Calculated properties

| formula | symmetry | case | lab value | method | result |
|---|---|---|---|---|---|
| Ag3BiSe3 | R3c | element: Ag | - | r²SCAN, harmonic | min ω_opt(Γ) (r2SCAN, < 0 if imaginary) 12 cm⁻¹; highest Γ-point phonon frequency without LO-TO splitting (r2SCAN) 201 cm⁻¹; softest cell-doubling zone-boundary phonon in r2SCAN (imaginary frequencies given as negative) 7 cm⁻¹; maximum phonon frequency (r2SCAN) 204 cm⁻¹ |
| CaSc2Te4 | P2/m | - | - | r²SCAN+rVV10, harmonic | min ω_opt(Γ) (r2SCAN, < 0 if imaginary) 60 cm⁻¹; highest Γ-point phonon frequency without LO-TO splitting (r2SCAN) 257 cm⁻¹; softest cell-doubling zone-boundary phonon in r2SCAN (imaginary frequencies given as negative) 32 cm⁻¹; largest imaginary phonon frequency (r2SCAN, given as negative, 0 if none) 0 cm⁻¹; maximum phonon frequency (r2SCAN) 265 cm⁻¹; average phonon frequency ⟨ω⟩ calculated with r2SCAN 132 cm⁻¹ |
| HfTiN | Cmmm | - | - | r²SCAN, harmonic | min ω_opt(Γ) (r2SCAN, < 0 if imaginary) 57 cm⁻¹; highest Γ-point phonon frequency without LO-TO splitting (r2SCAN) 597 cm⁻¹; softest cell-doubling zone-boundary phonon in r2SCAN (imaginary frequencies given as negative) 91 cm⁻¹; largest imaginary phonon frequency (r2SCAN, given as negative, 0 if none) 0 cm⁻¹; maximum phonon frequency (r2SCAN) 597 cm⁻¹; average phonon frequency ⟨ω⟩ calculated with r2SCAN 306 cm⁻¹ |
| thortveitite-type Sc2Ge2O7 | - | - | - | r²SCAN, harmonic | min ω_opt(Γ) (r2SCAN, < 0 if imaginary) 32 cm⁻¹; highest Γ-point phonon frequency without LO-TO splitting (r2SCAN) 1031 cm⁻¹; softest cell-doubling zone-boundary phonon in r2SCAN (imaginary frequencies given as negative) -44 cm⁻¹; largest imaginary phonon frequency (r2SCAN, given as negative, 0 if none) -44 cm⁻¹; maximum phonon frequency (r2SCAN) 1077 cm⁻¹ |
| Y4Te3 | Cmmm | - | - | r²SCAN, harmonic | min ω_opt(Γ) (r2SCAN, < 0 if imaginary) -45 cm⁻¹; highest Γ-point phonon frequency without LO-TO splitting (r2SCAN) 206 cm⁻¹; softest cell-doubling zone-boundary phonon in r2SCAN (imaginary frequencies given as negative) -35 cm⁻¹; largest imaginary phonon frequency (r2SCAN, given as negative, 0 if none) -45 cm⁻¹; maximum phonon frequency (r2SCAN) 206 cm⁻¹ |
| CrSn7O16 | R-3 | - | - | harmonic phonons (r²SCAN, with PBEsol+U's Born charges) | min ω_opt(Γ) (r2SCAN, < 0 if imaginary) 86 cm⁻¹; highest Γ-point phonon frequency without LO-TO splitting (r2SCAN) 689 cm⁻¹; softest cell-doubling zone-boundary phonon in r2SCAN (imaginary frequencies given as negative) 78 cm⁻¹; largest imaginary phonon frequency (r2SCAN, given as negative, 0 if none) 0 cm⁻¹; maximum phonon frequency (r2SCAN) 702 cm⁻¹; average phonon frequency ⟨ω⟩ calculated with r2SCAN 382 cm⁻¹ |
| In6WO12 | R-3 | - | - | r²SCAN+rVV10, harmonic | min ω_opt(Γ) (r2SCAN, < 0 if imaginary) 94 cm⁻¹; highest Γ-point phonon frequency without LO-TO splitting (r2SCAN) 825 cm⁻¹; softest cell-doubling zone-boundary phonon in r2SCAN (imaginary frequencies given as negative) 54 cm⁻¹; largest imaginary phonon frequency (r2SCAN, given as negative, 0 if none) 0 cm⁻¹; maximum phonon frequency (r2SCAN) 827 cm⁻¹; average phonon frequency ⟨ω⟩ calculated with r2SCAN 338 cm⁻¹ |
| Ga7Al8BiSb16 | P1 | - | - | r²SCAN, harmonic | min ω_opt(Γ) (r2SCAN, < 0 if imaginary) 38 cm⁻¹; highest Γ-point phonon frequency without LO-TO splitting (r2SCAN) 318 cm⁻¹; softest cell-doubling zone-boundary phonon in r2SCAN (imaginary frequencies given as negative) 30 cm⁻¹; largest imaginary phonon frequency (r2SCAN, given as negative, 0 if none) 0 cm⁻¹; maximum phonon frequency (r2SCAN) 324 cm⁻¹; average phonon frequency ⟨ω⟩ calculated with r2SCAN 165 cm⁻¹ |
| ZrGeSb | P4/nmm | - | - | r²SCAN, harmonic | min ω_opt(Γ) (r2SCAN, < 0 if imaginary) 97 cm⁻¹; highest Γ-point phonon frequency without LO-TO splitting (r2SCAN) 213 cm⁻¹; softest cell-doubling zone-boundary phonon in r2SCAN (imaginary frequencies given as negative) 56 cm⁻¹; largest imaginary phonon frequency (r2SCAN, given as negative, 0 if none) 0 cm⁻¹; maximum phonon frequency (r2SCAN) 218 cm⁻¹; average phonon frequency ⟨ω⟩ calculated with r2SCAN 150 cm⁻¹ |
| Bi2Te3 | C2/m | - | Bi2Te3 (R-3m): highest zone-centre phonon = 134 cm⁻¹ (single crystal, 298 K, A1g Raman mode, bulk, Raman spectroscopy) | r²SCAN+rVV10, harmonic | min ω_opt(Γ) (r2SCAN, < 0 if imaginary) 26 cm⁻¹; highest Γ-point phonon frequency without LO-TO splitting (r2SCAN) 145 cm⁻¹; softest cell-doubling zone-boundary phonon in r2SCAN (imaginary frequencies given as negative) -15 cm⁻¹; largest imaginary phonon frequency (r2SCAN, given as negative, 0 if none) -15 cm⁻¹; maximum phonon frequency (r2SCAN) 146 cm⁻¹ |
| MgZn2N2 | P-3m1 | - | - | r²SCAN, harmonic | min ω_opt(Γ) (r2SCAN, < 0 if imaginary) 146 cm⁻¹; highest Γ-point phonon frequency without LO-TO splitting (r2SCAN) 448 cm⁻¹; softest cell-doubling zone-boundary phonon in r2SCAN (imaginary frequencies given as negative) 39 cm⁻¹; largest imaginary phonon frequency (r2SCAN, given as negative, 0 if none) 0 cm⁻¹; maximum phonon frequency (r2SCAN) 617 cm⁻¹; average phonon frequency ⟨ω⟩ calculated with r2SCAN 300 cm⁻¹ |
| LiTi4N5 | I4/m | - | - | r²SCAN, harmonic | min ω_opt(Γ) (r2SCAN, < 0 if imaginary) 173 cm⁻¹; highest Γ-point phonon frequency without LO-TO splitting (r2SCAN) 614 cm⁻¹; softest cell-doubling zone-boundary phonon in r2SCAN (imaginary frequencies given as negative) 142 cm⁻¹; largest imaginary phonon frequency (r2SCAN, given as negative, 0 if none) 0 cm⁻¹; maximum phonon frequency (r2SCAN) 681 cm⁻¹; average phonon frequency ⟨ω⟩ calculated with r2SCAN 416 cm⁻¹ |
| ScCu4Al | Cmmm | element: Sc | - | r²SCAN, harmonic | min ω_opt(Γ) (r2SCAN, < 0 if imaginary) 69 cm⁻¹; highest Γ-point phonon frequency without LO-TO splitting (r2SCAN) 406 cm⁻¹; softest cell-doubling zone-boundary phonon in r2SCAN (imaginary frequencies given as negative) 50 cm⁻¹; largest imaginary phonon frequency (r2SCAN, given as negative, 0 if none) 0 cm⁻¹; maximum phonon frequency (r2SCAN) 415 cm⁻¹; average phonon frequency ⟨ω⟩ calculated with r2SCAN 184 cm⁻¹ |
| SnWO4 | Pnna | - | highest zone-centre phonon = 778 cm⁻¹ (powder, micro-Raman spectroscopy) | r²SCAN, harmonic | min ω_opt(Γ) (r2SCAN, < 0 if imaginary) -10 cm⁻¹; highest Γ-point phonon frequency without LO-TO splitting (r2SCAN) 974 cm⁻¹; softest cell-doubling zone-boundary phonon in r2SCAN (imaginary frequencies given as negative) 25 cm⁻¹; largest imaginary phonon frequency (r2SCAN, given as negative, 0 if none) -10 cm⁻¹; maximum phonon frequency (r2SCAN) 974 cm⁻¹ |
| HfTiAl | P63/mmc | - | - | r²SCAN, harmonic | min ω_opt(Γ) (r2SCAN, < 0 if imaginary) 109 cm⁻¹; highest Γ-point phonon frequency without LO-TO splitting (r2SCAN) 346 cm⁻¹; softest cell-doubling zone-boundary phonon in r2SCAN (imaginary frequencies given as negative) 60 cm⁻¹; largest imaginary phonon frequency (r2SCAN, given as negative, 0 if none) 0 cm⁻¹; maximum phonon frequency (r2SCAN) 355 cm⁻¹; average phonon frequency ⟨ω⟩ calculated with r2SCAN 201 cm⁻¹ |
| LuAl3C3 | P63/mmc | - | - | r²SCAN, harmonic | min ω_opt(Γ) (r2SCAN, < 0 if imaginary) 59 cm⁻¹; highest Γ-point phonon frequency without LO-TO splitting (r2SCAN) 847 cm⁻¹; softest cell-doubling zone-boundary phonon in r2SCAN (imaginary frequencies given as negative) -89 cm⁻¹; largest imaginary phonon frequency (r2SCAN, given as negative, 0 if none) -89 cm⁻¹; maximum phonon frequency (r2SCAN) 847 cm⁻¹ |
| β-NaFeO2-type LiInS2 | - | - | highest zone-centre phonon = 400 cm⁻¹ (at room temperature, by infrared reflectivity, on a single crystal) | r²SCAN, harmonic | min ω_opt(Γ) (r2SCAN, < 0 if imaginary) 56 cm⁻¹; highest Γ-point phonon frequency without LO-TO splitting (r2SCAN) 380 cm⁻¹; softest cell-doubling zone-boundary phonon in r2SCAN (imaginary frequencies given as negative) 43 cm⁻¹; largest imaginary phonon frequency (r2SCAN, given as negative, 0 if none) 0 cm⁻¹; maximum phonon frequency (r2SCAN) 410 cm⁻¹; average phonon frequency ⟨ω⟩ calculated with r2SCAN 231 cm⁻¹ |
| LiRh31 | Pm-3m | element: Li | - | r²SCAN, harmonic | min ω_opt(Γ) (r2SCAN, < 0 if imaginary) 124 cm⁻¹; highest Γ-point phonon frequency without LO-TO splitting (r2SCAN) 407 cm⁻¹; softest cell-doubling zone-boundary phonon in r2SCAN (imaginary frequencies given as negative) 77 cm⁻¹; largest imaginary phonon frequency (r2SCAN, given as negative, 0 if none) 0 cm⁻¹; maximum phonon frequency (r2SCAN) 408 cm⁻¹; average phonon frequency ⟨ω⟩ calculated with r2SCAN 180 cm⁻¹ |
| Sr7ZrSi6O21 | R-3 | - | - | r²SCAN, harmonic | min ω_opt(Γ) (r2SCAN, < 0 if imaginary) -51 cm⁻¹; highest Γ-point phonon frequency without LO-TO splitting (r2SCAN) 1058 cm⁻¹; softest cell-doubling zone-boundary phonon in r2SCAN (imaginary frequencies given as negative) -27 cm⁻¹; largest imaginary phonon frequency (r2SCAN, given as negative, 0 if none) -51 cm⁻¹; maximum phonon frequency (r2SCAN) 1070 cm⁻¹ |
| Sc6Se5 | C2/m | - | - | r²SCAN+rVV10, harmonic | min ω_opt(Γ) (r2SCAN, < 0 if imaginary) 73 cm⁻¹; highest Γ-point phonon frequency without LO-TO splitting (r2SCAN) 276 cm⁻¹; softest cell-doubling zone-boundary phonon in r2SCAN (imaginary frequencies given as negative) 56 cm⁻¹; largest imaginary phonon frequency (r2SCAN, given as negative, 0 if none) 0 cm⁻¹; maximum phonon frequency (r2SCAN) 276 cm⁻¹; average phonon frequency ⟨ω⟩ calculated with r2SCAN 173 cm⁻¹ |
| Zn11Pb | I41/amd | - | - | r²SCAN, harmonic | min ω_opt(Γ) (r2SCAN, < 0 if imaginary) -24 cm⁻¹; highest Γ-point phonon frequency without LO-TO splitting (r2SCAN) 223 cm⁻¹; softest cell-doubling zone-boundary phonon in r2SCAN (imaginary frequencies given as negative) -22 cm⁻¹; largest imaginary phonon frequency (r2SCAN, given as negative, 0 if none) -24 cm⁻¹; maximum phonon frequency (r2SCAN) 227 cm⁻¹ |
| Ag2HgSnTe2Se2 | C2 | - | - | r²SCAN+rVV10, harmonic | min ω_opt(Γ) (r2SCAN, < 0 if imaginary) -10 cm⁻¹; highest Γ-point phonon frequency without LO-TO splitting (r2SCAN) 212 cm⁻¹; softest cell-doubling zone-boundary phonon in r2SCAN (imaginary frequencies given as negative) -6 cm⁻¹; largest imaginary phonon frequency (r2SCAN, given as negative, 0 if none) -10 cm⁻¹; maximum phonon frequency (r2SCAN) 220 cm⁻¹ |
| Pt3Te8 | R-3 | - | - | r²SCAN+rVV10, harmonic | min ω_opt(Γ) (r2SCAN, < 0 if imaginary) 52 cm⁻¹; highest Γ-point phonon frequency without LO-TO splitting (r2SCAN) 164 cm⁻¹; softest cell-doubling zone-boundary phonon in r2SCAN (imaginary frequencies given as negative) 37 cm⁻¹; largest imaginary phonon frequency (r2SCAN, given as negative, 0 if none) 0 cm⁻¹; maximum phonon frequency (r2SCAN) 164 cm⁻¹; average phonon frequency ⟨ω⟩ calculated with r2SCAN 105 cm⁻¹ |
| Ba2AuScO4 | P4/mmm | - | - | r²SCAN, harmonic | min ω_opt(Γ) (r2SCAN, < 0 if imaginary) 71 cm⁻¹; highest Γ-point phonon frequency without LO-TO splitting (r2SCAN) 679 cm⁻¹; softest cell-doubling zone-boundary phonon in r2SCAN (imaginary frequencies given as negative) 24 cm⁻¹; largest imaginary phonon frequency (r2SCAN, given as negative, 0 if none) 0 cm⁻¹; maximum phonon frequency (r2SCAN) 735 cm⁻¹; average phonon frequency ⟨ω⟩ calculated with r2SCAN 252 cm⁻¹ |